## Cr2Co (space group Fd-3m, #227)
r²SCAN results
ΔEf: 0.56 eV per atom

## Cd4MgSeTe4 (space group R3m, #160)
r²SCAN results
harmonic mean of the directional hole effective masses: 0.276 mₑ

## InGa2BAs4 (space group R3m)
HISS results
remark: doubtful
calculated smallest direct gap: 0.397 eV

## AlBNAs (space group R3m, #160)
PET-OMAD-S (machine-learned potential) results
lowest zone-center optical phonon frequency (negative if imaginary): 151.8 1/cm

## Ba2YO3F (space group P4/nmm, #129)
DSH results
calculated smallest direct gap: 6.672 eV

## SrInB2O6 (space group R-3, #148)
MACE-MPA-0 (machine-learned potential) results
average volume per atom: 13.1 Å³ per atom

## Mg2Y3Zn (space group P-3m1)
HSE results
ΔEf: -0.21 eV per atom

## ordered In0.5Al0.5Te (space group Cm, #8)
HSE results
calculated smallest direct gap: 0.792 eV

## Sr2Au3Ga (space group Pmm2, #25)
HSE results
average volume per atom: 25.8 Å³ per atom

## Mo2Ru3 (space group I4/mmm, #139)
PET-OMat-S (machine-learned potential) results
average volume per atom: 15.0 Å³ per atom

## indium monotelluride-II, (111) biaxial strain, ε = +2.4%
LDA results
remark: doubtful
strain-induced change in total energy: 6.191 meV per atom

## MgHg2SSe2 (space group Immm, #71), keeping the MgCd2SSe2 lattice
optB88-vdW results
calculated bandgap energy: 0.00 eV

## LaZrCo2Si2 (space group P-3m1, #164)
r²SCAN results
remark: without LO-TO splitting
highest optical phonon frequency at Γ: 315 1/cm

## CdGa3 (space group P4/mmm, #123)
GGA-PBEsol results
K0: 60 GPa

## A15 Ta3Sn, (001) biaxial strain, ε = -3.6%
vdW-DF3-opt1 results
average volume per atom: 17.5 Å³ per atom
measured: unstrained Ta3Sn (Pm-3n): volume 18.36 Å³/atom (diffraction)

## SrCo2Ga2 (space group I4/mmm, #139)
r²SCAN results
D_calc: 6.403 g/cm3
average nearest-neighbour interatomic distance: 2.526 Å
a-axis lattice constant: 4.170 Å
cell length c: 10.29 Å
⟨dNN⟩ (Ga site, 4-fold coordination): 2.330 Å

## B3 quicklime
AFQMC results
K0: 77 GPa
measured: CaO (Fm-3m): bulk modulus 114 GPa

## In2S3 (space group C2/m), +3% biaxial strain in the (001) plane
r²SCAN results
average volume per atom: 24.3 Å³ per atom
measured: unstrained In2S3 (R-3c): volume 21.83 Å³/atom (diffraction)

## Mg6Ga3SiGe2 (space group C2)
HSE results
ΔEf: -0.15 eV per atom

## MnCo4Pd (space group P2/m, #10)
GGA-PBEsol results
vL (polycrystal): 5.750 km/s
aggregate shear-wave velocity VS: 3.092 km/s
elastic-constant Debye temperature TD: 454.3 K

## ilmenite-type magnesium metagermanate, (10-10) biaxial strain, ε = -1.5%
rigid-ion Morse (force field) results
remark: without LO-TO splitting
highest optical phonon frequency at Γ: 884 1/cm
measured: unstrained MgGeO3 (R-3): highest zone-centre phonon 719 cm⁻¹ (powder, 293 K, Raman spectroscopy)

## Nb2Mn3Sn (space group R-3m)
r²SCAN results
lowest zone-center optical phonon frequency (negative if imaginary): 57.39 1/cm

## nickel orthosilicate spinel, (110) biaxial strain, ε = -0.8%
r²SCAN results
remark: without LO-TO splitting
highest optical phonon frequency at Γ: 842 1/cm
measured: unstrained Ni2SiO4 (spinel, Fd-3m): highest zone-centre phonon 849 cm⁻¹ (Raman)

## ordered Mg0.5Zn0.5Se (space group R3m, #160)
PBEsol+U results
harmonic mean of the directional hole effective masses: 0.365 mₑ